DFT (PBEsol) run on low cristobalite (silica) finished: average volume per atom = 14.9 A^3/atom; vs measured: volume = 14.27 Å³/atom (296 K, diffraction)
SevenNet-0 (machine-learned potential) run on MgCdZnS3 in R3m (remark: without LO-TO splitting) finished: highest optical phonon frequency at Γ = 323 cm⁻¹
PET-OMAD-S (machine-learned potential) run on Mg2B in R-3m finished: average volume per atom = 15.7 A^3/atom
HISS run on Ga3NAs2 in Imm2 finished: average volume per atom = 18.0 A^3/atom
r2SCAN meta-GGA run on TiSi5C6 in R3 finished: calculated bandgap energy = 2.00 eV
SCAN+rVV10 run on HfPdGe in P-6m2 finished: average volume per atom = 16.3 A^3/atom
DFT (PBEsol) run on Mo3Ru in Pm-3n finished: average volume per atom = 15.0 A^3/atom
r2SCAN meta-GGA run on ordered Cs0.75K0.25I in Cmmm finished: density = 3.537 g/cm³, mean NN distance = 3.747 Å, cell parameter a = 10.81 Å, lattice parameter b = 15.25 Å, unit-cell parameter c = 5.385 Å, average distance between Cs and its 6 nearest neighbours = 3.860 Å